Simulation summary

Zn4P6N12S (space group I-43m) by GW (G0W0 from r2SCAN) → calculated direct band gap 6.163 eV
Tl2MgBr2Cl2 (space group I4/mmm) by r2SCAN+SOC → calculated direct band gap 3.651 eV
Ba2Sr4N3H3 (space group C2/m), (010) biaxial strain, ε = +1.5% by r²SCAN → calculated direct band gap 2.027 eV
Ba4Zn2PNAs2 (space group Pm), -1.5% biaxial strain in the (001) plane by GGA-PBEsol → calculated direct band gap 0.315 eV
Mg2Hg2STe3 (space group P3m1) by TPSSh → calculated direct band gap 0.317 eV
AgCa2GaTe4 (space group I-42m) by HSE → calculated direct band gap 2.183 eV
Mo2S2SeTe, nanosheet by evGW0@r2SCAN → calculated direct band gap 2.243 eV
TiSiC2 (space group P6_3mc), +1.5% uniaxial deformation along [11-20] by HSE03 → calculated direct band gap 1.845 eV
GaSeF (space group P6_3mc) by HSE12 → calculated direct band gap 1.769 eV, harmonic average of the effective mass of holes over crystal directions 0.235 m_0
LiNbO2 (space group P6_3/mmc), [1-100] axis strained by +3%, remaining dimensions unchanged by HSE → calculated direct band gap 2.171 eV, harmonic average of the effective mass of holes over crystal directions 0.610 m_0, elastic strain energy 10.84 meV atom⁻¹, σ (uniaxial, tension positive) 12.66 GPa
Sr3CoC3P2N (space group Pm) by AM05 → calculated direct band gap 0.712 eV
RbCdCO3F (space group P-6m2) by r2SCAN+D3(BJ) → calculated direct band gap 2.387 eV; vs experiment: optical gap = 5.05 eV (powder, diffuse reflectance)
MgBe4SSe4 (space group R3m) by LAK → calculated direct band gap 3.874 eV
CS2 (space group Pbcn), under 2 GPa pressure by HSE06+D3 → calculated direct band gap 3.572 eV, harmonic average of the effective mass of holes over crystal directions 0.897 m_0
AgBi3S5 (space group C2/m), -1.5% biaxial strain in the (100) plane by HSE → calculated direct band gap 1.205 eV; vs experiment: unstrained AgBi3S5 (C2/m): band gap = 0.6 eV (polycrystal, 295 K, diffuse reflectance absorption edge)
Hg2TlAlCl4 (space group Cm) by DD-r2SCANH → calculated direct band gap 2.427 eV